Computed values

Crystal, Space group, System, Theory, Atomic volume [Å3/atom], lab value
red lead, Pbam, under 9 GPa, HSE06, 15.0, "Pb3O4 (P42/mbc) at ambient pressure: volume = 18.20 Å³/atom (293 K, diffraction)"
Ge7C, Pm, -, PBEsol, 19.8, -